Computed values

crystal; symmetry; system; method; remark; result; experiment
Mg1 S8 Si2 Zn3; #166; -; PET-OMat-S (machine-learned potential); -; formation energy -0.62 eV atom⁻¹; -
Ca1 Cu1 Pt1 Si2; #119; -; DFT-r2SCAN; -; "length of lattice vector a 4.113 Å; c lattice constant 9.892 Å; crystal density 7.043 g/cc; mean nearest-neighbour distance 2.553 Å; shortest Si–X distance (X in the first shell) 2.390 Å; maximum first-shell bond length around silicon 2.421 Å"; -
ordered WSi0.5Ge0.5; #47; -; DFT-r2SCAN; without LO-TO splitting; highest-frequency Γ mode without LO–TO splitting 334 1/cm; -
FrK4Br5; Immm; -; r2SCAN+D3(BJ); without LO-TO splitting; highest-frequency Γ mode without LO–TO splitting 145 1/cm; -
N6 Sc5 Y1; #164; -; PET-OMAD-S (machine-learned potential); -; "G_Hill 156.2 GPa; E_VRH 369.9 GPa; elastic stiffness constant C11 400.4 GPa; elastic stiffness constant C12 93.43 GPa; elastic stiffness constant C13 88.80 GPa; elastic stiffness constant C33 410.6 GPa"; -
AgGaO2; I-42d; -; DFT-PBEsol; without LO-TO splitting; highest-frequency Γ mode without LO–TO splitting 716 1/cm; AgGaO2 (3-layer polytype, R-3m): highest zone-centre phonon = 674 cm⁻¹ (powder, Raman)
Si2 Ti3; #127; -; r2SCAN+SOC; -; D(E) averaged from about 0.2 eV below to about 0.2 eV above EF 0.762 states/eV per atom; -
Ag2 Au2 In1; #12; -; SevenNet-l3i5 (machine-learned potential); -; formation energy -0.12 eV atom⁻¹; -
ordered AlP0.5As0.5; #156; at a pressure of 1 GPa; mTASK; -; computed VBM–CBM gap 3.06 eV; -
Bi1 Ca3 I2 Mg1 P1; #6; -; DFT-PBEsol; without LO-TO splitting; highest-frequency Γ mode without LO–TO splitting 278 1/cm; -
magnesium carbodiimide (MgCN2); #194; at a pressure of 3 GPa; DFT-r2SCAN; -; (V − V0)/V0 -2.824 %; -
Be1 Ge1 Hg1 S4; #82; keeping the BeHgGeSe4 lattice; DFT-PBEsol; -; lowest optical phonon frequency at Γ (imaginary shown as negative) 48.18 1/cm; -
Be1 Te2 Zn1; #31; uniaxial strain ε = -1.2% along [001]; vdW-DF2; -; mean atomic volume 27.8 Å³/atom; -
I4 In1 Li2 Na1; #10; -; DFT (LDA); -; me* 0.37 m_e; -
Ge2 S4 Se6 Sn3; #156; -; HSE06+D3(BJ); -; formation energy -0.38 eV atom⁻¹; -
Sr2CdPbS4; P2/m; -; DFT-PBEsol; -; K0 60 GPa; -
Al1 In3 La3 Mg2 Y3; #44; -; DFT-PBEsol; -; "D(E) averaged from about 0.4 eV below to about 0.4 eV above EF 0.700 states/eV per atom; G_Hill 29.09 GPa; E_VRH 73.93 GPa; Poisson's ratio (Hill) 0.271; longitudinal wave speed cL in a polycrystal 4.057 km/s; isotropic aggregate VS 2.274 km/s"; -
B2 CoGa; #221; at a pressure of 9 GPa; AM05; -; mean atomic volume 11.1 Å³/atom; CoGa (Pm-3m) at ambient pressure: volume = 11.98 Å³/atom (diffraction)
As2 Lu1 O8 Sc1; #119; -; DFT-r2SCAN; -; ε(0) 11.6; -
Rh4Ni; I4/m; at 2.5 GPa; LDA (VWN); -; D(E) averaged from about 0.2 eV below to about 0.2 eV above EF 1.499 states/eV per atom; -
As1 Br1 Sr2; #166; +2.4% (0001) biaxial strain; vdW-DF-cx; -; mean atomic volume 33.0 Å³/atom; -
carborundum (SiC); #187; uniaxial strain ε = -1% along [11-20]; ωB97X; -; computed VBM–CBM gap 7.21 eV; unstrained SiC (4H, P63mc): band gap = 3.23 eV (indirect)
C3 Ti1 Zr2; #139; -; DFT-PBEsol; -; formation energy -0.86 eV atom⁻¹; -
VAgGa; P4/nmm; -; DFT-PBEsol; -; mean atomic volume 14.8 Å³/atom; -